Simulation summary

[TM] Na2IrF6 (sodium hexafluoroiridate(IV)) (No. 162), neutral Ir self-interstitial (Ir_{i}), relative to the pure elements, supercell of 27 atoms (remark: doubtful: it includes the strain energy of another functional's geometry): formation energy = 2.87 eV
[PBEsol] Sn2Ge4Te3S3 (No. 6) (remark: doubtful: the gap is so narrow that the bands may be inverted): mean electron effective mass = 0.14 m_e
[rev-vdW-DF2] WAs2 (tungsten diarsenide) (No. 12), Au incorporated on the W sublattice (AuW), 1/12 substitution: density of states within about 0.4 eV of the Fermi level = 0.436 states/eV per atom
[HISS] Sn3InNi4Cu8 (No. 107) (remark: doubtful: it includes the strain energy of another functional's geometry): energy of mixing from Cu2NiSn and Cu2NiIn in the P4/nmm structure = 3.439 meV/atom
[r²SCAN] Al2GaPSb2 (No. 1), Ge incorporated on the Sb sublattice (GeSb) (site 2 of 4), 1/8 substitution: substitution energy = 0.78 eV
[TPSS] Zr2TaNb2Fe (C2/m) (remark: doubtful: it includes the strain energy of another functional's geometry): formation energy = -0.05 eV/atom
[MS-PBEl] Cd4SnSe5 (C2/m), neutral Cd vacancy (site 1 of 2), 30-atom cell, from the pure elements (remark: doubtful: it includes the strain energy of another functional's geometry): formation energy = 0.96 eV
[LDA] 1T-hafnium disulfide, Ga incorporated on the Hf sublattice (GaHf), 1/9 substitution (remark: doubtful: it includes the strain energy of another functional's geometry): substitution energy = 4.49 eV
[OFR2] Ca2Ir2Al3 (C2/m), neutral Ir-on-Al antisite (next to 3 Al and 3 Ir), 28-atom cell, from the pure elements (remark: doubtful: it includes the strain energy of another functional's geometry): formation energy = 1.40 eV
[HSE06] CuCs5As2(10-10) surface (No. 166), d_slab = 8.8 Å: work function = 1.56 eV
[PBEsol] WCoSrBaO6 (No. 216), neutral vacancy on the Ba sublattice (VBa), calculated in a cell of 40 atoms (remark: not the ground state): density of states within about 0.4 eV of the Fermi level = 0.374 states/eV per atom, spin polarisation near the Fermi level = -78.22 %, net spin moment of the cell = 14 μB, largest spin moment on one atom = 2.766 μB
[HISS] NiY2BaO5(100) surface (No. 71), d_slab = 7.5 Å (remark: not the ground state): calculated band gap = 3.95 eV; vs measured: bulk NiY2BaO5 (Immm): band gap 2.3 eV (photoemission and inverse photoemission)
[MS1] Ni3InC (R-3m), N substituting for C, 1 in 7: density of states within about 0.4 eV of the Fermi level = 0.458 states/eV per atom
[PBEsol] NiPdCa3(010) surface (No. 11), d_slab = 8.3 Å: work function = 2.89 eV
[PBEsol] RuWNbTi (No. 47), neutral Nb-on-Ru antisite (NbRu), calculated in a cell of 32 atoms: density of states within about 0.4 eV of the Fermi level = 0.683 states/eV per atom
[rev-vdW-DF2] MoWS4 (No. 7), isolated sheet, 2L: calculated smallest direct gap = 1.544 eV; vs measured: bulk Mo0.5W0.5S2 (alloy, P63/mmc): smallest direct gap 1.86 eV (300 K, A exciton transition energy, exciton binding not added)